At the r2SCAN meta-GGA level, LiGdAu2 in P63/mmc shows a volume of 20.4 A^3/atom.
According to r²SCAN+U, CsYPuI6 in P312 has a volume of 54.0 A^3/atom.
At the r2SCAN meta-GGA level, GeHfRh4Zn2 in P4/mmm shows a volume of 14.2 A^3/atom.
According to r2SCAN meta-GGA, Au8CaSn2 in Immm has a volume of 21.0 A^3/atom.
At the r2SCAN meta-GGA level, Ir2MgNb in I4/mmm shows a volume of 15.4 A^3/atom.
According to r²SCAN+rVV10, Ba2CeHgSe5 in Cmc21 has a volume of 29.8 A^3/atom.
According to r2SCAN meta-GGA, Ni2PdPtSn2 in P4mm has a volume of 16.0 A^3/atom.
At the r2SCAN meta-GGA level, GaPd5Y in P4/mmm shows a volume of 16.9 A^3/atom.
According to r2SCAN meta-GGA, As4W5 in I4/m has a volume of 16.9 A^3/atom.
According to r2SCAN meta-GGA, Cs2Am3O6 in C2/m has a volume of 21.1 A^3/atom.
According to r2SCAN meta-GGA, CoCsOsP2 in I-4m2 has a volume of 21.5 A^3/atom.
According to r2SCAN meta-GGA, GaGe3La2 in Pmm2 has a volume of 23.8 A^3/atom.
At the r²SCAN+rVV10 level, ordered Na0.5Li0.5BaCl3 in P21/c shows a volume of 25.5 A^3/atom.
At the r²SCAN+rVV10 level, K3Ca2PaS6 in C2/m shows a volume of 26.1 A^3/atom.
At the r2SCAN meta-GGA level, O6SeSrV in P-31c shows a volume of 12.8 A^3/atom.
When B4H16NaYb (Cmcm) is measured, the volume is 10.47 Å³/atom (293 K, diffraction). According to r2SCAN meta-GGA, B4H16NaYb in C2/c has a volume of 10.1 A^3/atom.